Calculated properties

DFT-r2SCAN gives BaB₂O₃(OH)₂ (P2/c) a slope of Eg versus pressure of 69.9 meV/GPa, a calculated derivative of the band gap with respect to ln V of -6.40 eV, a calculated dE_g^dir/d ln V of -6.40 eV and a modulus of hydrostatic compression of 91.6 GPa.
r2SCAN+U predicts that Mg₂NbVO₆ (R3) has a slope of Eg versus pressure of -9.5 meV/GPa, a calculated derivative of the band gap with respect to ln V of 1.74 eV, a calculated dE_g^dir/d ln V of 1.33 eV, a logarithmic volume derivative of the magnetic moment of 0.15 and a modulus of hydrostatic compression of 184 GPa.
DFT-r2SCAN predicts that pyrochlore Sm₂Tc₂O₇ (remark: 4f levels left out; 4f moments left out) has a slope of Eg versus pressure of -6.8 meV/GPa, a calculated derivative of the band gap with respect to ln V of 1.38 eV, a calculated dE_g^dir/d ln V of 1.73 eV, a logarithmic volume derivative of the magnetic moment of 0.23 and a modulus of hydrostatic compression of 202 GPa.
DFT-r2SCAN gives Pr₂HfS₅ (Pnma) (remark: 4f levels left out) a slope of Eg versus pressure of -6.1 meV/GPa, a calculated derivative of the band gap with respect to ln V of 0.48 eV, a calculated dE_g^dir/d ln V of 0.48 eV and a modulus of hydrostatic compression of 79.2 GPa.
r2SCAN+rVV10 predicts that Rb₂NbCl₆ (I4/mmm) has a slope of Eg versus pressure of -44.8 meV/GPa, a calculated derivative of the band gap with respect to ln V of 0.84 eV, a calculated dE_g^dir/d ln V of 0.84 eV, a logarithmic volume derivative of the magnetic moment of 0.08 and a modulus of hydrostatic compression of 18.7 GPa.
r2SCAN+U gives FeAlF₆ (P3̄1c) a slope of Eg versus pressure of -23.0 meV/GPa, a calculated derivative of the band gap with respect to ln V of 1.31 eV, a calculated dE_g^dir/d ln V of 1.32 eV, a logarithmic volume derivative of the magnetic moment of 0.00 and a modulus of hydrostatic compression of 57.1 GPa.
DFT-r2SCAN predicts that double perovskite Ca₂TiSiO₆ has a slope of Eg versus pressure of 14.2 meV/GPa, a calculated derivative of the band gap with respect to ln V of -3.08 eV, a calculated dE_g^dir/d ln V of -3.08 eV and a modulus of hydrostatic compression of 218 GPa. As measured, it has a bulk modulus of 185 GPa (in situ X-ray diffraction equation of state).
DFT-r2SCAN predicts that calcium nitride bromide (R3̄m) has a slope of Eg versus pressure of -27.7 meV/GPa, a calculated derivative of the band gap with respect to ln V of 1.68 eV, a calculated dE_g^dir/d ln V of 1.68 eV and a modulus of hydrostatic compression of 60.8 GPa.
r2SCAN+U+rVV10 gives Mn₅O₉F (P1) a slope of Eg versus pressure of -17.5 meV/GPa, a calculated derivative of the band gap with respect to ln V of 0.78 eV, a calculated dE_g^dir/d ln V of 0.41 eV, a logarithmic volume derivative of the magnetic moment of 0.10 and a modulus of hydrostatic compression of 44.6 GPa.
DFT-r2SCAN predicts that Ba4YIr3O12 (C2/m) has a slope of Eg versus pressure of -14.4 meV/GPa, a calculated derivative of the band gap with respect to ln V of 1.70 eV, a calculated dE_g^dir/d ln V of 1.74 eV, a logarithmic volume derivative of the magnetic moment of 1.57 and a modulus of hydrostatic compression of 119 GPa.
r2SCAN+U gives SrCo₆O₁₁ (P6₃/mmc) a slope of Eg versus pressure of -21.1 meV/GPa, a calculated derivative of the band gap with respect to ln V of 4.08 eV, a calculated dE_g^dir/d ln V of 4.54 eV, a logarithmic volume derivative of the magnetic moment of 1.53 and a modulus of hydrostatic compression of 194 GPa.
DFT-r2SCAN predicts that calcium acid pyrophosphate (C2/c) has a slope of Eg versus pressure of 71.7 meV/GPa, a calculated derivative of the band gap with respect to ln V of -3.39 eV, a calculated dE_g^dir/d ln V of -3.19 eV and a modulus of hydrostatic compression of 47.3 GPa.
r2SCAN+U predicts that SrVO₃ (P2₁/m) has a slope of Eg versus pressure of 14.0 meV/GPa, a calculated derivative of the band gap with respect to ln V of -1.09 eV, a calculated dE_g^dir/d ln V of -1.09 eV, a logarithmic volume derivative of the magnetic moment of 0.08 and a modulus of hydrostatic compression of 77.6 GPa.
DFT-r2SCAN gives mazorite (barium phosphate) a slope of Eg versus pressure of 47.5 meV/GPa, a calculated derivative of the band gap with respect to ln V of -3.81 eV, a calculated dE_g^dir/d ln V of -3.95 eV and a modulus of hydrostatic compression of 80.3 GPa.
DFT-r2SCAN gives Ca₂Hf₇O₁₆ (R3̄) a slope of Eg versus pressure of 0.1 meV/GPa, a calculated derivative of the band gap with respect to ln V of -0.02 eV and a modulus of hydrostatic compression of 195 GPa.
DFT-r2SCAN gives alpha-La₂WO₆ a slope of Eg versus pressure of 9.5 meV/GPa, a calculated derivative of the band gap with respect to ln V of -1.22 eV, a calculated dE_g^dir/d ln V of -1.18 eV and a modulus of hydrostatic compression of 128 GPa.
r2SCAN+U gives MgFeSiO₄ olivine a slope of Eg versus pressure of 6.4 meV/GPa, a calculated derivative of the band gap with respect to ln V of -0.86 eV, a calculated dE_g^dir/d ln V of -0.79 eV, a logarithmic volume derivative of the magnetic moment of 0.06 and a modulus of hydrostatic compression of 135 GPa.
r2SCAN+U predicts that Ca₂TaVO₆ (P1̄) has a slope of Eg versus pressure of -5.5 meV/GPa, a calculated derivative of the band gap with respect to ln V of 0.96 eV, a calculated dE_g^dir/d ln V of 0.92 eV, a logarithmic volume derivative of the magnetic moment of 0.24 and a modulus of hydrostatic compression of 176 GPa.
DFT-r2SCAN gives BaMo₂O₅(SeO₃)₂ (Cmc2₁) a slope of Eg versus pressure of -13.2 meV/GPa, a calculated derivative of the band gap with respect to ln V of 0.64 eV, a calculated dE_g^dir/d ln V of 0.49 eV and a modulus of hydrostatic compression of 48.1 GPa.
r2SCAN+rVV10 gives ordered SrSe₀.₂₅S₀.₇₅ (C2/m) a slope of Eg versus pressure of -41.4 meV/GPa, a calculated derivative of the band gap with respect to ln V of 2.16 eV, a calculated dE_g^dir/d ln V of 1.65 eV and a modulus of hydrostatic compression of 52.2 GPa.
r2SCAN+rVV10 predicts that Ba₂YGaTe₅ (Cmc2₁) has a slope of Eg versus pressure of -57.3 meV/GPa, a calculated derivative of the band gap with respect to ln V of 1.82 eV, a calculated dE_g^dir/d ln V of 1.82 eV and a modulus of hydrostatic compression of 31.8 GPa.
r2SCAN+U predicts that Ba₃FeO₅ (Pnma) has a slope of Eg versus pressure of -32.6 meV/GPa, a calculated derivative of the band gap with respect to ln V of 2.12 eV, a calculated dE_g^dir/d ln V of 1.97 eV, a logarithmic volume derivative of the magnetic moment of 0.04 and a modulus of hydrostatic compression of 65.0 GPa.
r2SCAN+rVV10 gives strontium bromide (Pnma) a slope of Eg versus pressure of 77.3 meV/GPa, a calculated derivative of the band gap with respect to ln V of -1.77 eV, a calculated dE_g^dir/d ln V of -1.77 eV and a modulus of hydrostatic compression of 22.9 GPa.
DFT-r2SCAN predicts that rubidium tetraperoxotantalate (I4̄2m) has a slope of Eg versus pressure of 66.6 meV/GPa, a calculated derivative of the band gap with respect to ln V of -2.21 eV, a calculated dE_g^dir/d ln V of -2.51 eV and a modulus of hydrostatic compression of 33.1 GPa.
r2SCAN+rVV10 gives In2SeS2 (P-3m1) a slope of Eg versus pressure of -131 meV/GPa, a calculated derivative of the band gap with respect to ln V of 4.38 eV, a calculated dE_g^dir/d ln V of 0.51 eV and a modulus of hydrostatic compression of 33.4 GPa.
DFT-r2SCAN gives CaGaB3O7 (Cmme) a slope of Eg versus pressure of 24.7 meV/GPa, a calculated derivative of the band gap with respect to ln V of -4.70 eV, a calculated dE_g^dir/d ln V of -4.52 eV and a modulus of hydrostatic compression of 190 GPa.
r2SCAN+rVV10 predicts that Sr2SnSe2S2 (P21/m) has a slope of Eg versus pressure of -10.5 meV/GPa, a calculated derivative of the band gap with respect to ln V of 0.37 eV, a calculated dE_g^dir/d ln V of 0.37 eV and a modulus of hydrostatic compression of 35.3 GPa.
r2SCAN+rVV10 predicts that BaSr₂S₃ (Immm) has a slope of Eg versus pressure of -36.9 meV/GPa, a calculated derivative of the band gap with respect to ln V of 1.89 eV, a calculated dE_g^dir/d ln V of 2.52 eV and a modulus of hydrostatic compression of 51.2 GPa.
DFT-r2SCAN predicts that hexagonal gallium(III) sulfide (P6₁) has a slope of Eg versus pressure of 61.3 meV/GPa, a calculated derivative of the band gap with respect to ln V of -2.23 eV, a calculated dE_g^dir/d ln V of -2.23 eV and a modulus of hydrostatic compression of 36.5 GPa. Experiment gives Ga2S3 (Cc) a bulk modulus of 49 GPa (powder, high-pressure X-ray diffraction data of Lai et al.).
r2SCAN+rVV10 predicts that GeN₄H₁₀F₆ (P2₁/c) has a slope of Eg versus pressure of -44.7 meV/GPa, a calculated derivative of the band gap with respect to ln V of 1.27 eV, a calculated dE_g^dir/d ln V of 1.27 eV and a modulus of hydrostatic compression of 28.3 GPa.
DFT-r2SCAN predicts that chalcopyrite zinc germanium arsenide has a slope of Eg versus pressure of 92.6 meV/GPa, a calculated derivative of the band gap with respect to ln V of -6.47 eV, a calculated dE_g^dir/d ln V of -6.47 eV and a modulus of hydrostatic compression of 69.9 GPa. Experiment gives it a pressure slope of the gap of 97 meV/GPa (direct gap).
r2SCAN+U predicts that Rb₅Fe₃O₆ (I4̄2d) has a slope of Eg versus pressure of 90.4 meV/GPa, a calculated derivative of the band gap with respect to ln V of -3.76 eV, a calculated dE_g^dir/d ln V of -3.53 eV, a logarithmic volume derivative of the magnetic moment of 0.07 and a modulus of hydrostatic compression of 41.6 GPa.